Simulation summary

molybdenum zirconium tungsten carbide (MoZrW₂C₄) (space group P2/m, no. 10); OFR2 (remark: doubtful: it includes the strain energy of another functional's geometry); ΔEf: -0.19 eV atom⁻¹
MgBeZn4S6 (space group Cm), +1% uniaxial strain along [100]; GGA-PBEsol; harmonic mean of the directional hole effective masses: 0.572 mₑ; E_strain: 0.469 meV/atom; longitudinal stress in uniaxial tension (+) or compression (−): 0.886 GPa
Sc2MnCuSi4 (space group Amm2), +1.2% biaxial strain in the (001) plane; CHGNet 0.3.0 (machine-learned potential); cell volume per atom: 14.9 Å³ per atom
CoCuAl₂ intermetallic (space group I4/mmm, no. 139), uniaxially strained by +1% along [110]; GGA-PBEsol; computed energy band gap: 0.00 eV
titanium niobium telluride (Ti₂NbTe₄) (space group C2/m, no. 12), (001)-plane biaxial strain: +1.5%; PET-OMat-S (machine-learned potential); E_strain: 3.848 meV/atom; ⟨σ∥⟩ (tension positive): 1.589 GPa
α-caesium lead iodide; DFT-LDA; cell volume per atom: 46.6 Å³ per atom; vs measured: CsPbI3 (Pnma): volume 44.51 Å³/atom (295 K, diffraction)
ZnGa₂S₂TeSe (space group P1, no. 1), uniaxially strained by +0.8% along [001]; HSE; longest Ga–neighbour distance in the first coordination sphere: 2.602 Å; average lateral strain: -0.236 %
Ir2Sn2SeS (space group Pc); r²SCAN; electron band mass: 1.75 mₑ
barium cadmium oxide (Ba₄CdO₅) (space group I4/m, no. 87); r²SCAN; electron band mass: 0.42 mₑ
NaInPH (space group P6₃mc, no. 186); HSE (remark: doubtful: two programs disagree under PBEsol); length of lattice vector c: 11.16 Å
CuGaSe₂ (copper gallium selenide) (space group Ibam, no. 72); HSE06+D3; computed energy band gap: 2.07 eV; vs measured: CuGaSe2 (chalcopyrite, I-42d): band gap 1.68 eV (300 K)
Co₂PtPd intermetallic (space group P4/mmm, no. 123), alternating spin-up and spin-down (100) planes; HSE; computed energy band gap: 0.00 eV
cubic monocalcium silicate perovskite (space group Pm3̄m, no. 221), [001] axis strained by -4.5%, remaining dimensions unchanged; rMGGAC (remark: doubtful); harmonic mean of the directional hole effective masses: 0.908 mₑ
Hf₂NbAl intermetallic (space group Cmcm, no. 63); MACE-MPA-0 (machine-learned potential); ΔEf: -0.25 eV atom⁻¹
C₁₀H₁₈Br₂N₄S₂Sn (space group P1̄, no. 2), under 3 GPa pressure; PET-OMAD-S+D3(BJ) (machine-learned potential); min. optical phonon freq. at Γ (imag. as negative): 49.64 cm⁻¹
MoGeO4 (space group P-421m); r²SCAN; ΔEf: -1.93 eV atom⁻¹
C8H4Cr2Se8P2 (space group Cmce); HSE; computed lowest direct band-gap energy E_dir: 1.488 eV; harmonic mean of the directional hole effective masses: 0.774 mₑ
Ti₂MnAu₉ intermetallic (space group P4/mmm, no. 123); r²SCAN (remark: without LO-TO splitting); highest optical phonon frequency at Γ: 201 cm⁻¹
La₄PdAg₃ intermetallic (space group Pmm2, no. 25), (001)-plane biaxial strain: -1.5%; GGA-PBEsol; N(E) within ~0.2 eV of EF: 0.990 states/eV per atom; E_strain: 1.896 meV/atom; ⟨σ∥⟩ (tension positive): -0.779 GPa
cesium barium phosphide (CsBaP) (space group P4/nmm, no. 129); GGA-PBEsol; stiffness matrix element C13: 12.26 GPa; stiffness matrix element C33: 32.02 GPa; stiffness matrix element C44: 1.85 GPa; ν (Hill average): 0.354
VRuFe₂ intermetallic (space group P4/mmm, no. 123); DFT-LDA (remark: doubtful); cell volume per atom: 11.3 Å³ per atom
Ca2Ir3As4 (space group P4mm), -1.5% uniaxial strain along [001]; DFT-LDA; N(E) within ~0.2 eV of EF: 0.406 states/eV per atom
cesium tin bromide (CsSn₂Br₅) (space group I4/mcm, no. 140); HSE; computed energy band gap: 3.19 eV; vs measured: band gap 3.3 eV (powder, diffuse reflectance)
LaFeO₃ (lanthanum orthoferrite) (space group P4/mbm, no. 127); r²SCAN+rVV10; N(E) within ~0.2 eV of EF: 0.249 states/eV per atom; spin polarisation near the Fermi level: -14.57 %; highest spin moment of any atom: 3.889 μ_B; vs measured: LaFeO3 (orthorhombic perovskite, Pnma): ordered moment 4.6 μB (for Fe)